C3H7NO2Te in P212121 was studied in MACE-MPA-0+D3(BJ) (machine-learned potential) (remark: doubtful: it relaxed to a cell whose proportions differ from the given one's by over 8%), where its arithmetic mean of the Voigt and Reuss shear moduli equals 8.95 GPa, its Young's modulus (Voigt–Reuss–Hill average) equals 23.86 GPa and its ν (Hill average) equals 0.333.

CdSnAs2 in Pmn21 was studied in r²SCAN+rVV10, where its mean density of states in a window of roughly ±0.4 eV centred on EF equals 0.073 states/eV per atom.

Within HSE03, trigonal Ba3FeSb2O6 in P-3m1, #164 is found to have a net magnetization of 0.30 μB per atom.

Within SevenNet-l3i5 (machine-learned potential), cubic TiCo3 in Pm-3m, #221 (in the ZrCo3 lattice) is found to have an arithmetic mean of the Voigt and Reuss shear moduli of 32.18 GPa, a Young's modulus (Voigt–Reuss–Hill average) of 89.58 GPa, an elastic modulus C11 of 162.6 GPa, an elastic modulus C12 of 125.7 GPa, an elastic modulus C44 of 46.70 GPa and a ν (Hill average) of 0.392.

Within GW (G₀W₀@r²SCAN), Cu4ZrSnO6 in Cm is found to have a computed direct gap Eg,dir of 0.815 eV.

orthorhombic CS2 in Pbcn, #60 (under 1.5 GPa) was studied in HSE06+D3(BJ) (remark: doubtful: it includes the strain energy of another functional's geometry), where its ΔH relative to P42/mnm equals -9.79 meV atom⁻¹.

orthorhombic VMnCoPd in Pmmm, #47 was studied in DFT-LDA (remark: doubtful), where its mean density of states in a window of roughly ±0.2 eV centred on EF equals 0.801 states/eV per atom, its mean Fermi velocity ⟨vF⟩ equals 3.426 10⁵ m/s, its spin polarization near the Fermi level equals 1.41 %, its arithmetic mean of the Voigt and Reuss shear moduli equals 139.4 GPa, its Young's modulus (Voigt–Reuss–Hill average) equals 350.9 GPa and its largest single-site spin moment (m_max) equals 1.667 μB.

Within WC, InCuSb in F-43m is found to have an enthalpy of formation of 0.02 eV/atom.

Within WC, monoclinic HfNi3Si4 in Pm, #6 (under biaxial strain of -3% in the (010) plane) is found to have a computed VBM–CBM gap of 0.00 eV.

Within MS0, monoclinic PbZrSn2O7 in P21/m, #11 (remark: doubtful: it includes the strain energy of another functional's geometry) is found to have an enthalpy of formation of -2.16 eV/atom.

monoclinic AuBi2S3F in P21/m, #11 was studied in DFT (PBEsol), where its R at 589 nm equals 43.73 %, its RI at 589 nm equals 3.547, its RI at 193 nm equals 1.240 and its optical extinction coefficient at a wavelength of 193 nm equals 1.954.

Within DFT (PBEsol), hexagonal CaNi3CuB in P6/mmm, #191 is found to have a mean density of states in a window of roughly ±0.4 eV centred on EF of 0.374 states/eV per atom.

Within Stillinger-Weber (force field), wurtzite ZnTe in P63mc, #186 (+2% axial strain in the [11-20] direction) is found to have a volume of 28.6 Å^3/atom. When unstrained ZnTe (P63mc) is measured, the volume is 27.59 Å³/atom (diffraction).

Within rigid-ion Morse (force field), tetragonal SnO2 in I4/m, #87 (under +2.25% shear between [100] and [001]) is found to have a strain-induced change in total energy of 1.844 meV atom⁻¹ and a stress in shear of 1.744 GPa.

Within MS1, tetragonal Ti2TaNi in P4/mmm, #123 (remark: doubtful: it includes the strain energy of another functional's geometry) is found to have an enthalpy of formation of -0.18 eV/atom.

rhombohedral Ti2BiAs in R-3m, #166 (in the Zr2BiAs lattice) was studied in r²SCAN+rVV10, where its mean density of states in a window of roughly ±0.2 eV centred on EF equals 0.774 states/eV per atom and its mean Fermi velocity ⟨vF⟩ equals 2.405 10⁵ m/s.

Within HSE06 hybrid DFT, hexagonal Nb2NiAl3 in P63/mmc, #194 is found to have a computed VBM–CBM gap of 0.00 eV.

Within DFT (PBEsol), orthorhombic ordered In0.8Al0.2P0.8Sb0.2 in Imm2, #44 (remark: doubtful: the gap is so narrow that the bands may be inverted) is found to have a hole effective mass mh* harmonically averaged over directions of 0.106 m0.

Within r2SCAN meta-GGA, orthorhombic Ta3B4 in Immm, #71 (under biaxial strain of -1.2% in the (001) plane) is found to have a mean density of states in a window of roughly ±0.2 eV centred on EF of 0.242 states/eV per atom, a strain-induced change in total energy of 6.328 meV atom⁻¹ and an average of the two in-plane principal stresses (tension taken as positive) of -8.112 GPa.

Within r2SCAN meta-GGA, monoclinic Sr2Ni6Sn in C2/m, #12 is found to have an enthalpy of formation of 0.02 eV/atom.

Within HSE06 hybrid DFT, tetragonal Hf2Sn in I4/mcm, #140 is found to have a computed VBM–CBM gap of 0.00 eV.

cubic NiAlPb in F-43m, #216 was studied in MACE-MPA-0 (machine-learned potential), where its bulk modulus K equals 72 GPa.

Within r²SCAN+D3(BJ), trigonal Ta2HfS2Se4 in P3m1, #156 (under 1 GPa) is found to have a volume of 22.1 Å^3/atom.

AlB2-type CrB2 (under biaxial strain of +3% in the (0001) plane) was studied in LDA (VWN), where its mean density of states in a window of roughly ±0.2 eV centred on EF equals 0.838 states/eV per atom, its mean Fermi velocity ⟨vF⟩ equals 2.819 10⁵ m/s and its largest single-site spin moment (m_max) equals 0.000 μB. When CrB2 (P6/mmm) is measured, the ordered moment is 0.5 μB (for Cr, in a cycloidal order, by neutron scattering, on a very thin sample).